| Crystal | Space group | Case | Theory | Remark | Result | experimental value |
|---|---|---|---|---|---|---|
| GdNaCs2H6 | Fm-3m | - | PBEsol, at the ground state's structure | - | estimated depth of the Ce³⁺ 5d level below the conduction band edge 0.79 eV | - |
| BaMg3GeBiI | P-3m1 | - | HSE06 hybrid DFT | - | calculated bandgap energy 0.83 eV | - |
| Zr2Ni2InSb | P-4m2 | - | DFT-LDA | - | shear modulus G 80 GPa; elastic modulus (E) 203 GPa | - |
| BeZnO2 | Pca2_1 | - | HSE06 hybrid DFT | - | ΔH_f -2.16 eV atom⁻¹ | - |
| Ga2Mg21Ca11Na2O36 | P3m1 | - | PBE0 | - | ρ 3.68 g/cm³; E_hull (compound itself excluded from the hull) 106 meV per atom | - |
| Y10CsO10 | I4/mmm | - | r2SCAN+rVV10 | the magnetic order is undecided | magnetization M 0.02 μ_B/atom | - |
| PtTi3C2 | P6_3/mmc | rich: C | DFT (PBEsol) | - | γ (most stable face and termination, C-rich limit) 1.75 J m⁻²; WF of the most easily formed facet in its most stable termination at the carbon-rich chemical potential limit 4.44 eV | - |
| UO4H2 | Pbca | - | r2SCAN+rVV10 | - | ΔH_f -2.31 eV atom⁻¹ | formation enthalpy -2.271 eV/atom (β, orthorhombic, 298.15 K) |
| Sc6GeC2Se3 | C2/m | - | r2SCAN meta-GGA | - | bulk modulus B 103 GPa | - |
| β-InSe | - | - | r2SCAN+rVV10 | - | bulk modulus B 28 GPa | InSe (3-layer polytype, R3m): bulk modulus 24 GPa (single crystal, single-crystal X-ray diffraction under pressure) |
| BiY2O2 | I4/mmm | - | r2SCAN+rVV10 | - | magnetization M 0.00 μ_B/atom | - |
| RhTiAs | Pnma | compare: structure | RPBE against the same structure relaxed again | - | RPBE energy above the lower-energy polymorph in the attempt's report 15 meV per atom | - |
| MgAs2O5 | P-1 | - | r2SCAN meta-GGA | - | shear modulus G 18 GPa; elastic modulus (E) 48 GPa | - |
| tetragonal zircon VBiO4 | - | - | r2SCAN meta-GGA | - | ρ 6.26 g/cm³; E_hull (compound itself excluded from the hull) -61 meV per atom; cohesive energy E_c 5.17 eV atom⁻¹ | density 6.25 g/cm³ (dreyerite, X-ray) |
| YScSe3 | Fddd | - | r2SCAN+rVV10 | - | calculated minimum vertical gap between the valence and conduction bands 1.14 eV | - |
| DyTlS2 | R-3m | substitutional phosphorus on the sulfur site | a hydrogen-like model (on r2SCAN's band mass) | a hydrogen-like estimate; 4f levels left out | acceptor transition level of the dopant relative to the valence-band maximum 0.01 eV; min(E_T − E_V, E_C − E_T) for the deepest defect level 0.01 eV | - |